Simulation summary

formula  space group  system  method  remark  top optical phonon [cm⁻¹]  experiment
In2GaN2Sb  P3m1  -  PET-OMAD-S (machine-learned potential)  without LO-TO splitting  545  -
vanadium cobalt germanide V₄Co₇Ge₆  Im-3m, cubic  -  DFT-LDA  without LO-TO splitting  352  -
Ge  Cmcm  -  DFT (PBEsol)  without LO-TO splitting  303  Ge (Fd-3m): highest zone-centre phonon 301 cm⁻¹ (Raman spectroscopy)
alpha-KHF2  I4/mcm  -1.5% uniaxial strain along [110]  DFT (PBEsol)  without LO-TO splitting  1663  unstrained KHF2 (I4/mcm): highest zone-centre phonon 1450 cm⁻¹ (infrared absorption between 90 and 293 K)
WO3  Pm-3m  -  WC  without LO-TO splitting  596  -
ordered W₀.₅Mo₀.₅O₃  Pmm2, orthorhombic  -  DFT (PBE)  without LO-TO splitting  935  -
strontium niobium tin oxide Sr₂NbSnO₆  P4/m, tetragonal  -  MACE-MPA-0 (machine-learned potential)  without LO-TO splitting  553  -
A-type lutetium sesquioxide  -  -  PBE+D3  without LO-TO splitting  524  Lu2O3 (Ia-3): highest zone-centre phonon 612 cm⁻¹ (Raman)
magnesium zinc oxide MgZn₂O₃  Imm2, orthorhombic  uniaxial strain ε = -2.4% along [001]  DFT (PBEsol)  without LO-TO splitting  548  -
FePtNi2  P-3m1  -  PET-OMat-S (machine-learned potential)  without LO-TO splitting  292  -
tantalum zirconium selenide TaZrSe₂  P-6m2, hexagonal  -  r2SCAN meta-GGA  without LO-TO splitting  287  -
MgZnO2  P4/mmm  +1.5% biaxial strain in the (001) plane  PET-OMat-S+D3(BJ) (machine-learned potential)  without LO-TO splitting  528  -
PtS₂ (platinum disulphide)  P-3m1, trigonal  uniaxial strain ε = -1.5% along [11-20]  MACE-MPA-0+D3(BJ) (machine-learned potential)  doubtful: it relaxed to a cell whose proportions differ from the given one's by over 8%; without LO-TO splitting  327  PtS2 (P-3m1): highest zone-centre phonon 343 cm⁻¹ (film, Raman)
In4PBiSb2  Pmm2  -  PET-OMat-S (machine-learned potential)  without LO-TO splitting  250  -
In₂NP  P-4m2, tetragonal  -  DFT (PBEsol)  without LO-TO splitting  431  -
yttrium indium nitride YInN₂  R-3m, rhombohedral  -  PET-MAD-S 1.6 (machine-learned potential)  without LO-TO splitting  572  -
Y-Cd-Sn compound YCdSn₂  Amm2, orthorhombic  -  PET-MAD-S 1.6 (machine-learned potential)  without LO-TO splitting  183  -
Th-Bi compound ThBi  Pm-3m, cubic  at the lattice parameters of ThSb  DFT (PBEsol)  without LO-TO splitting  119  -
manganese silver zinc nitride Mn₆AgZnN₂  P4/mmm, tetragonal  -  SevenNet-0 (machine-learned potential)  without LO-TO splitting  555  -
MoSeTe  P-6m2  -1% biaxial strain in the (0001) plane  PBE+D3(BJ)  without LO-TO splitting  340  -
SnP₃ (tin triphosphide)  R-3m, rhombohedral  P = 4 GPa  PET-MAD-S 1.6 (machine-learned potential)  without LO-TO splitting  394  -
hexagonal WC  P-6m2  -  r2SCAN meta-GGA  without LO-TO splitting  618  -
trigonal Te  P3121  -1% biaxial strain in the (10-10) plane  PBE+D3(BJ)  without LO-TO splitting  129  unstrained Te (P3121): highest zone-centre phonon 141.2 cm⁻¹ (powder, Raman)
indium gold antimonide InAuSb₂  P3m1, trigonal  at the lattice parameters of InGaSb₂  DFT (PBE)  without LO-TO splitting  147  -
rhombohedral BaTiO3  R3m  -  DFT (PBEsol)  without LO-TO splitting  519  highest zone-centre phonon 522 cm⁻¹ (single crystal, Raman scattering)
Ba-Pt-Pb compound BaPtPb  P-6m2, hexagonal  -  PET-MAD-S 1.6 (machine-learned potential)  without LO-TO splitting  129  -
W3CrFe8  P3m1  -  SevenNet-0 (machine-learned potential)  without LO-TO splitting  446  -
γ′-NbCo₃  -  under biaxial strain of -2% in the (001) plane  PET-OMAD-S (machine-learned potential)  without LO-TO splitting  272  -
CdGePSb  R3m, rhombohedral  -  rev-vdW-DF2  without LO-TO splitting  277  -
AlAs (aluminium arsenide)  -  P = 4 GPa  PBE+D3(BJ)  without LO-TO splitting  381  AlAs (zinc blende, F-43m) at ambient pressure: highest zone-centre phonon 363 cm⁻¹ (Raman)
Fe-Co compound Fe₅Co₂  C2/m, monoclinic  -  MACE-MPA-0 (machine-learned potential)  without LO-TO splitting  278  -
TiN (titanium(III) nitride)  -  at the lattice parameters of ZrN  MACE-MPA-0 (machine-learned potential)  without LO-TO splitting  178  -